r2SCAN+rVV10 predicts that the (11-20) surface of ZnInSbSe in R3m has a surface energy of 0.34 J/m2. r2SCAN+rVV10 predicts that Sn3SrTe4 in P4/mmm has a theoretical least direct gap of 0.37 eV. r2SCAN gives the (11-21) surface of Er3Co2Ga4 in P-6 a surface energy of 1.38 J/m2. r2SCAN predicts that the (100) Ga2Co5Fe surface in I4/mmm has a surface energy of 1.88 J/m2. r2SCAN predicts that LiSiB in F-43m has a formation energy of 0.23 eV/atom. r2SCAN gives the (001) γ-P3N5 surface (remark: may be polar) a surface energy of 1.82 J/m2. the RPA on formation and cohesion (on r2SCAN's orbitals) gives Mn3Ga in I4/mmm (remark: from α-Mn) a formation energy by the RPA of -0.152 eV per atom. PBEsol+DMFT at 600 K, paramagnetic gives Co2SiO4 in Imma a largest instantaneous local moment along one axis by DMFT of 2.90 μB, a paramagnet's largest lasting local moment along one axis by DMFT of 2.88 μB and a gap of the paramagnet by DMFT of 4.14 eV. HSE06 predicts that PbCa2 in Pnma has a theoretical least direct gap of 0.37 eV and a theoretical band gap with spin-orbit coupling of 0.23 eV. In the lab, it shows a band gap of 0.46 eV (PbCl2 type) and a band gap of 0.46 eV (temperature dependence of resistivity). HSE06 gives (NH4)2S5 in P21/c a theoretical least direct gap of 3.17 eV. r2SCAN+DMFT at 600 K, paramagnetic gives cubic SrVO3 in Pm-3m a largest instantaneous local moment along one axis by DMFT of 1.56 μB, a paramagnet's largest lasting local moment along one axis by DMFT of 0.39 μB and a gap of the paramagnet by DMFT of 0.0 eV. r2SCAN+rVV10 gives the (01-15) BiAlCdTe surface in R3m (remark: may be polar) a surface energy of 0.57 J/m2.